Simulation summary

When LaCuAl$_{4}$Ge$_{2}$ (R-3m) is calculated with PBEsol, the resistivity at 300 K of a square wire 8 nm wide is 35.3 μΩ cm. We ran r2SCAN+rVV10 on ordered CsIn$_{0.5}$Al$_{0.5}$Cl$_{3}$ (Fm-3m) and found that its net magnetic moment is 0.00 μB per atom. In the lab, AcCl3 (P63/m) shows a density of 4.81 g/cm³ (hexagonal, 293 K). When actinium chloride (P6$_{3}$/m) is calculated with r2SCANh, the calculated least direct gap is 6.40 eV and the density is 4.72 g/cm³. When TlBa$_{2}$BiS$_{4}$ (Cmmm) is calculated with HSE06, the calculated band gap is 1.51 eV. When YHS (P-6m2) is calculated with r2SCAN+D4, the holes' least distance to the next band, among the states near their edge is 1.28 eV, the hole mass in the lightest direction is 0.20 mₑ, the hole mass in the heaviest direction is 1.14 mₑ and the holes' distance to the next band at their edge is 1.36 eV. We ran r2SCAN+rVV10 on Cs$_{2}$GeBrCl$_{3}$ (Aem2) and found that its formation energy is -1.72 eV per atom. When thallium(I) arsenate (P6$_{3}$) is calculated with r2SCAN+rVV10, the net magnetic moment is 0.00 μB per atom. When Ge2ON2 (Cmc21) is calculated with r2SCAN, the net magnetic moment is 0.00 μB per atom. Experiment gives Cr2Se3 (R-3) an ordered moment of 2.6 μB (for Cr, 6.5 K, quoted from the magnetic structure study of Adachi et al.). We ran r2SCAN+rVV10 on chromium(III) selenide (P6$_{3}$/mcm) and found that its largest atomic moment is 2.83 μB, its magnetisation is 0.00 T, its size of the spin polarisation at Fermi level is 0.0 % and its lead of parallel spins over the best other order is -35 meV per magnetic atom. We ran r2SCAN+rVV10 on Cs$_{2}$Cu$_{3}$Se$_{3}$ (Cm) and found that its formation energy is -0.65 eV per atom. We ran the Bethe-Salpeter equation (on r2SCAN's bands) on antimony tribromide (P6$_{3}$/mmc) and found that its binding energy of the lowest singlet exciton by the Bethe-Salpeter equation is 0.710 eV, its height of the first bright exciton above the lowest singlet is 387 meV, its total oscillator strength of the first bright exciton is 1.91 per nm³, its best-polarised oscillator strength of the first bright exciton is 5.7 per nm³ and its height of the lowest singlet exciton above the lowest triplet is 641.7 meV. We ran HSE06 on ZrSn2S6 (C2/m) and found that its calculated least direct gap is 1.88 eV.